Computed values

compound  symmetry  system  theory  remark  result  measured
ZnTe (zinc telluride)  -  -  PBEsol  -  E_f -0.39 eV/atom  formation enthalpy = -119 kJ/mol (at 298 K)
Cs3F2Br  P-3m1, #164  -4.5% biaxial strain parallel to (10-10)  r2SCAN  -  E_strain 12.13 meV/atom; mean in-plane normal stress in the tension-positive convention -1.352 GPa  -
MgYPdAu  F-43m, #216  -  PBEsol  without LO-TO splitting  highest-frequency Γ mode without LO–TO splitting 226 cm-1  -
MgS2  Pa-3  -1% biaxial strain in the (001) plane  vdW-DF3-opt2  -  calculated band gap E_g 2.30 eV  -
AgSb3S6  C2/m  -  PET-OMAD-S (machine-learned potential)  -  atomic volume 22.3 Å^3/atom  -
Sr2CdCu  R3m, #160  -  vdW-DF-cx  -  E_f -0.07 eV/atom  -
MoCu3  P63/mmc, #194  -  AM05  -  average DOS within approximately ±0.2 eV of the Fermi level 0.779 states/eV per atom  -
Zr3STe5  P3m1, #156  -  r2SCAN+rVV10  -  average DOS within approximately ±0.2 eV of the Fermi level 0.199 states/eV per atom; Hill shear modulus 19.85 GPa; Hill-averaged Young's modulus 48.29 GPa; c11 81.60 GPa; c12 17.43 GPa; c13 10.71 GPa  -
Co5AlIn2  I4/mmm  -  r2SCAN  -  average DOS within approximately ±0.4 eV of the Fermi level 0.646 states/eV per atom; spin polarization near E_F -39.03 %; largest normal-mode wavenumber at the simulation cell's Brillouin-zone center 301.7 cm-1; largest local magnetic moment (spin contribution) 2.187 μB  -
V4Fe3Co3Al2  I4/mmm, #139  -  r2SCAN  doubtful  average DOS within approximately ±0.4 eV of the Fermi level 0.614 states/eV per atom; spin polarization near E_F 57.40 %; largest local magnetic moment (spin contribution) 1.631 μB; ΔH_mix relative to V2Fe3Al (P4/mmm) and V2Co3Al (P4/mmm) 18.34 meV/atom  -
V3Ru  Immm, #71  in the Nb3Ru lattice  MS-PBEl  -  calculated band gap E_g 0.00 eV  -
CdTiSeO6  P312, #149  in the CdTiTeO6 lattice  PBEsol  -  lowest zone-center optical phonon frequency (negative if imaginary) 68.63 cm-1  -
HfTiCu  P4/nmm, #129  -  PBEsol  -  atomic volume 16.4 Å^3/atom  -
Ge3C  P-6m2  -  PET-MAD-S 1.6 (machine-learned potential)  -  lowest zone-center optical phonon frequency (negative if imaginary) 51.79 cm-1  -
VNiGa2  P4/mmm  -  LDA  -  average DOS within approximately ±0.2 eV of the Fermi level 0.509 states/eV per atom; average Fermi velocity 3.586 10⁵ m/s  -
Ca3ZnAg2  P4/mmm, #123  -  BLYP  -  average DOS within approximately ±0.2 eV of the Fermi level 0.823 states/eV per atom  -